HSE06 run on VO2 (vanadium dioxide) (#129) finished: mean atomic volume = 15 Å³ per atom [experimental value: VO2 (P21/c): volume = 9.79 Å³/atom (diffraction)]
r2SCAN run on Al2Si2Te7 (C2) finished: mean atomic volume = 34 Å³ per atom